First-principles data

h-BN [P63/mmc] was studied in rev-vdW-DF2, where its lattice constant a equals 2.513 Å, its lattice constant c equals 6.574 Å, its density equals 2.293 g/cm³ and its mean distance to the nearest neighbour equals 1.451 Å. Experimentally, BN (P63/mmc) has a = 2.5, c = 6.66 Å (hexagonal, 298 K) and a density of 2.28 g/cm³ (hexagonal, theoretical (X-ray) density). BaCa2Ti3O9 [Cmmm] (at 3 GPa) was studied in DFT-r2SCAN, where its lattice constant a equals 5.509 Å, its lattice constant b equals 16.45 Å, its lattice constant c equals 3.883 Å, its density equals 4.766 g/cm³, its mean distance to the nearest neighbour equals 2.083 Å and its shortest distance from O to its first shell of neighbours equals 1.915 Å. Within DFT-PBE, VRuBa2O6 [P4/mmm] is found to have a lattice constant a of 4.039 Å, a lattice constant c of 7.887 Å, a density of 6.746 g/cm³, a mean distance to the nearest neighbour of 2.136 Å, a shortest distance from V to its first shell of neighbours of 1.876 Å and a longest distance from V to its first shell of neighbours of 2.019 Å. stannite SnHgCu2Se4 (+4.5% [001] uniaxial strain) was studied in DFT-r2SCAN, where its lattice constant a equals 5.766 Å, its lattice constant c equals 12.00 Å, its density equals 6.344 g/cm³, its mean distance to the nearest neighbour equals 2.481 Å, its shortest distance from Hg to its first shell of neighbours equals 2.692 Å and its longest distance from Hg to its first shell of neighbours equals 2.692 Å. As measured, unstrained SnHgCu2Se4 (I-42m) has a = 5.829 Å (powder X-ray diffraction). As measured, unstrained SnHgCu2Se4 (tetragonal, I-42m) has a density of 6.45 g/cm³. Sn3Zr5O [P63/mcm] was studied in DFT-r2SCAN, where its lattice constant a equals 8.446 Å, its lattice constant c equals 5.761 Å, its density equals 7.728 g/cm³, its mean distance to the nearest neighbour equals 2.699 Å, its shortest distance from Sn to its first shell of neighbours equals 2.950 Å and its longest distance from Sn to its first shell of neighbours equals 3.691 Å. Ge2InSbTe5 [P3m1] (+3% [1-100] uniaxial strain) was studied in rVV10, where its lattice constant a equals 4.405 Å, its lattice constant c equals 17.36 Å, its density equals 5.915 g/cm³, its mean distance to the nearest neighbour equals 2.962 Å, its shortest distance from Sb to its first shell of neighbours equals 3.040 Å and its longest distance from Sb to its first shell of neighbours equals 3.243 Å. In experiments on unstrained Ge2InSbTe5 (trigonal, P-3m1), the density is 6.4356 g/cm³ (X-ray density from lattice parameters). Within DFT-PBE, NbZrBa2O6 [P4/mmm] is found to have a lattice constant a of 5.914 Å, a lattice constant c of 4.184 Å, a density of 6.295 g/cm³ and a mean distance to the nearest neighbour of 2.242 Å. Ti3C2 MXene [P63/mmc] (at 6 GPa) was studied in DFT-PBEsol, where its lattice constant a equals 3.008 Å, its lattice constant c equals 14.75 Å, its density equals 4.816 g/cm³, its mean distance to the nearest neighbour equals 2.060 Å, its shortest distance from C to its first shell of neighbours equals 2.036 Å and its longest distance from C to its first shell of neighbours equals 2.153 Å. MnFePd3Ni3 [P-4m2] (-1% biaxial strain in the (001) plane) was studied in DFT-PBEsol, where its lattice constant a equals 3.642 Å, its lattice constant c equals 7.488 Å, its density equals 10.13 g/cm³, its mean distance to the nearest neighbour equals 2.542 Å, its shortest distance from Mn to its first shell of neighbours equals 2.575 Å and its longest distance from Mn to its first shell of neighbours equals 2.702 Å. Within DFT-PBEsol, AlAgSeS [I212121] (under biaxial strain of -1% in the (001) plane) is found to have a lattice constant a of 5.628 Å, a lattice constant b of 5.785 Å, a lattice constant c of 10.90 Å, a density of 4.601 g/cm³, a mean distance to the nearest neighbour of 2.358 Å and a shortest distance from Al to its first shell of neighbours of 2.274 Å. GeSiCSn [P3m1] (at 1 GPa) was studied in rev-vdW-DF2, where its lattice constant a equals 3.338 Å, its lattice constant c equals 15.07 Å, its density equals 5.284 g/cm³, its mean distance to the nearest neighbour equals 2.172 Å, its shortest distance from C to its first shell of neighbours equals 1.896 Å and its longest distance from C to its first shell of neighbours equals 2.101 Å. Al3InN4 [I4/mmm] (+1.2% uniaxial strain along [001]) was studied in DFT-PBEsol, where its lattice constant a equals 4.250 Å, its lattice constant c equals 8.484 Å, its density equals 5.458 g/cm³, its mean distance to the nearest neighbour equals 2.066 Å, its shortest distance from In to its first shell of neighbours equals 2.125 Å and its longest distance from In to its first shell of neighbours equals 2.269 Å. MgZn3O4 [P3m1] was studied in DFT-PBEsol, where its lattice constant a equals 3.246 Å, its lattice constant c equals 10.35 Å, its density equals 5.001 g/cm³, its mean distance to the nearest neighbour equals 1.970 Å, its shortest distance from Mg to its first shell of neighbours equals 1.961 Å and its longest distance from Mg to its first shell of neighbours equals 1.986 Å. Within DFT-r2SCAN, Ni3In2Sb2 [C2/m] (+1.5% biaxial strain in the (001) plane) is found to have a lattice constant a of 12.55 Å, a lattice constant b of 4.165 Å, a lattice constant c of 5.009 Å, a density of 8.406 g/cm³, a mean distance to the nearest neighbour of 2.565 Å and a shortest distance from Ni to its first shell of neighbours of 2.505 Å. cubic NbC was studied in DFT-PBE, where its lattice constant a equals 4.483 Å, its density equals 7.736 g/cm³, its mean distance to the nearest neighbour equals 2.241 Å, its shortest distance from Nb to its first shell of neighbours equals 2.241 Å and its longest distance from Nb to its first shell of neighbours equals 2.241 Å. Experimentally, it has a = 4.47 Å (face centered cubic) and a density of 7.8 g/cm³ (fcc, pyrolytic deposit). NaO [P-62m] was studied in DFT-PBEsol, where its lattice constant a equals 6.201 Å, its lattice constant c equals 4.437 Å, its density equals 2.629 g/cm³ and its mean distance to the nearest neighbour equals 1.940 Å. In the lab, it shows a = 6.22, c = 4.47 Å and a density of 2.61 g/cm³. Within DFT-PBE, NbTi3O8 [C2/m] is found to have a lattice constant a of 9.413 Å, a lattice constant b of 5.982 Å, a lattice constant c of 4.707 Å, a density of 4.567 g/cm³, a mean distance to the nearest neighbour of 1.983 Å and a β of the conventional cell of 90.49 °. Within DFT-PBE, Co2Al2WTi [Imm2] is found to have a lattice constant a of 4.875 Å, a lattice constant b of 4.955 Å, a lattice constant c of 6.629 Å, a density of 8.368 g/cm³ and a mean distance to the nearest neighbour of 2.509 Å. Sn4SSe3 [Pm] (-1% [001] uniaxial strain) was studied in rev-vdW-DF2, where its lattice constant a equals 4.468 Å, its lattice constant b equals 4.150 Å, its lattice constant c equals 11.47 Å, its density equals 5.808 g/cm³, its mean distance to the nearest neighbour equals 2.737 Å and its shortest distance from Sn to its first shell of neighbours equals 2.634 Å. Within DFT-PBEsol, NiCo4Si10 [R-3m] (under biaxial strain of +1% in the (0001) plane) is found to have a lattice constant a of 3.798 Å, a lattice constant c of 45.81 Å, a density of 5.007 g/cm³, a mean distance to the nearest neighbour of 2.289 Å, a shortest distance from Si to its first shell of neighbours of 2.261 Å and a longest distance from Si to its first shell of neighbours of 2.697 Å. AlInZn3O6 [R3m] (under biaxial strain of -0.5% in the (0001) plane) was studied in DFT-r2SCAN, where its lattice constant a equals 3.236 Å, its density equals 5.738 g/cm³, its mean distance to the nearest neighbour equals 1.952 Å, its shortest distance from O to its first shell of neighbours equals 1.868 Å, its longest distance from O to its first shell of neighbours equals 2.177 Å and its strain normal to the (0001) plane equals 0.410 %. Within DFT-PBE, rock salt CdTe is found to have a lattice constant a of 6.126 Å, a density of 6.935 g/cm³, a mean distance to the nearest neighbour of 3.063 Å and a shortest distance from Cd to another atom of 3.063 Å. Measurements on CdTe (F-43m) find a density of 5.9 g/cm³ (298 K). CsCl-type GaIr [Pm-3m] was studied in DFT-r2SCAN, where its lattice constant a equals 3.029 Å, its density equals 15.65 g/cm³ and its mean distance to the nearest neighbour equals 2.623 Å. In experiments on it, a = 3.004 Å (diffraction). Within PBE+D3(BJ), VZrHf2Se8 [P-3m1] (under biaxial strain of +1% in the (0001) plane) is found to have a lattice constant a of 3.686 Å, a lattice constant c of 23.70 Å, a density of 6.734 g/cm³, a mean distance to the nearest neighbour of 2.638 Å, a shortest distance from Se to its first shell of neighbours of 2.551 Å and a longest distance from Se to its first shell of neighbours of 2.675 Å.